First-principles data

rubidium gold sulfide RbAu$_{3}$S$_{2}$ (C2/m, #12), -0.75% axial strain in the [010] direction by PBE → volume per atom 29.6 Å³ per atom
Sr2TiNbO6 (P4/mmm) by r2SCAN → volume per atom 12.6 Å³ per atom
Eu$_{3}$GeSi (Cmmm, #65) by PBE+U → volume per atom 30.2 Å³ per atom
Cu3Au-type MnPt$_{3}$ by r²SCAN+rVV10 → volume per atom 14.9 Å³ per atom [experiment: volume = 14.80 Å³/atom (diffraction)]
Ti$_{2}$SiGe (Pmmm, #47) by PBE → volume per atom 15.6 Å³ per atom
cubic double perovskite Cs2NaBiF6 by PET-MAD-S 1.6 (machine-learned potential) → volume per atom 19.1 Å³ per atom [experiment: volume = 19.40 Å³/atom (diffraction)]
Al$_{4}$P$_{2}$AsSb (P-42m, #111) by PET-OMAD-S (machine-learned potential) → volume per atom 23.0 Å³ per atom
TiNbSi4 (Amm2), +1.5% uniaxial strain along [001] by PBEsol → volume per atom 14.4 Å³ per atom
Mg2SnSiN4 (C2), at 4 GPa by MACE-MPA-0+D3(BJ) (machine-learned potential) → volume per atom 11.9 Å³ per atom
magnesium zinc oxide MgZn$_{2}$O$_{3}$ (I-4m2, #119) by MACE-MPA-0 (machine-learned potential) → volume per atom 12.4 Å³ per atom
cubic WO$_{3}$, under biaxial strain of +1.6% in the (111) plane by PBEsol → volume per atom 14.0 Å³ per atom [experiment: unstrained WO3 (P21/c): volume = 13.24 Å³/atom (diffraction)]
WMoS2Se2 (P3m1), +4.5% biaxial strain in the (0001) plane by GFN1-xTB (tight binding) → volume per atom 19.5 Å³ per atom
CoPtPdNi (Cmmm), +0.5% uniaxial strain along [001] by EAM (force field) → volume per atom 12.9 Å³ per atom
PtPd4 (R-3m), -1% uniaxial strain along [0001] by PET-OMat-S (machine-learned potential) → volume per atom 15.3 Å³ per atom
Y2PCl3 (P4/mmm), +3% uniaxial strain along [110] by PET-MAD-S 1.6 (machine-learned potential) → volume per atom 27.6 Å³ per atom
Fe-Ni compound Fe$_{7}$Ni (Cmmm, #65) by PBEsol → volume per atom 11.0 Å³ per atom
yttrium scandium indium nitride YSc$_{2}$In$_{2}$N$_{5}$ (R-3m, #166), under biaxial strain of -1% in the (11-20) plane by PBEsol → volume per atom 12.1 Å³ per atom
Cu3Au-type Cu$_{3}$Pt by SevenNet-0 (machine-learned potential) → volume per atom 12.9 Å³ per atom
A7 Sb, P = 6 GPa by PBEsol → volume per atom 26.8 Å³ per atom [experiment: Sb (R-3m) at ambient pressure: volume = 30.21 Å³/atom (299 K, diffraction)]
niobium tungsten oxide Nb$_{3}$WO$_{8}$ (P2/m, #10) by PBE → volume per atom 11.8 Å³ per atom
double perovskite Ca$_{2}$NiWO$_{6}$ by PBE+U → volume per atom 11.9 Å³ per atom [experiment: volume = 11.50 Å³/atom (diffraction)]
trigonal Te (P3121) by PBEsol+D3 → volume per atom 32.0 Å³ per atom [experiment: volume = 33.99 Å³/atom (diffraction)]
zeta′-Au$_{5}$Sn by r2SCAN (remark: doubtful: the k-mesh, or the interpolation on it, may be too coarse) → volume per atom 18.4 Å³ per atom [experiment: volume = 17.88 Å³/atom (diffraction)]
Y-Zn-In compound YZnIn (Imma, #74), +1.5% axial strain in the [010] direction by revPBE → volume per atom 23.1 Å³ per atom